When CoPt (Pm-3m) is calculated with DFT (PBE), the E_f is 0.1 eV/atom. Experimentally, CoPt (P4/mmm) has a formation enthalpy of -26.8 kJ/mol (ordered).
When ordered PbCl0.4Br1.6 (P4/n) is calculated with DFT (r2SCAN), the E_f is -1.2 eV/atom.
When HfZr4CN4 (Imm2) is calculated with PET-OMAD-S (machine-learned potential), the E_f is -1.8 eV/atom.
We ran DFT (PBEsol) on In4GaAsSb4 (R-3m) and found that its E_f is 0.0 eV/atom.
We ran DFT (PBEsol) on Pb2CdS2Se (P-3m1) and found that its E_f is -0.5 eV/atom.
We ran SevenNet-l3i5+D3(BJ) (machine-learned potential) on Y2GeSiO7 (C2/m) (C2/m order with 0% unlike pairs) and found that its E_f is -3.0 eV/atom.
When InGaO3 (R32) is calculated with DFT (r2SCAN), the E_f is -1.9 eV/atom.
We ran LAK on InGaBi2 (P4/mmm) (remark: doubtful: it includes the strain energy of another functional's geometry) and found that its E_f is 0.3 eV/atom.
When Cr3NiB2C (Cmcm) is calculated with DFT (PBE), the E_f is -0.2 eV/atom.
We ran rVV10 on WSnS4 (P3m1) and found that its E_f is -0.5 eV/atom.
We ran DFT (LDA) on NaNbO3 (R3c) and found that its E_f is -2.8 eV/atom. Measurements on NaNbO3 (orthorhombic perovskite, Pbcm) find a formation enthalpy of -1299 kJ/mol (powder, 298 K, oxide melt solution calorimetry with thermochemical cycle).
We ran optB88-vdW on TaVC (P3m1) (remark: doubtful: it includes the strain energy of another functional's geometry) and found that its E_f is -0.6 eV/atom.
We ran DFT (PBE) on NdY3Co16B4 (P6/mmm) and found that its E_f is -0.3 eV/atom.
We ran DFT (LDA) on In6AsSb5 (P3m1) and found that its E_f is -0.1 eV/atom.
We ran PBE+D3(BJ) on In4SeS3 (P3m1) and found that its E_f is -0.6 eV/atom.
We ran revPBE on HfWO5 (I4mm) (remark: doubtful: it includes the strain energy of another functional's geometry) and found that its E_f is -2.6 eV/atom.